Calculated properties

1. Cu2AlGaTe4 in Pc, 2 + 2 superlattice: HSE conduction-band effective mass 0.14 mₑ
2. Sc3TiNiPt in P4/mmm, 1 + 1 superlattice: TM (remark: doubtful) N(E) within ~0.4 eV of EF 0.830 states/eV per atom, maximum spin magnetic moment on a single atom 0.824 μ_B
3. Sr2Li2BiSbTe6 in P-1, 2 + 2 superlattice: PET-OMAD-S (machine-learned potential) incompressibility 31 GPa
4. Mo: r²SCAN Poisson's ratio (Voigt–Reuss–Hill average) 0.297, aggregate compressional wave velocity VP 6.591 km s⁻¹, isotropic aggregate VS 3.542 km s⁻¹, θD from elastic constants 470.8 K; vs lab value: Poisson's ratio 0.31 (293 K), longitudinal speed of sound 6.25 km/s (polycrystal, 295 K), transverse speed of sound 3350 m/s (bcc), Debye temperature 460 K (bcc)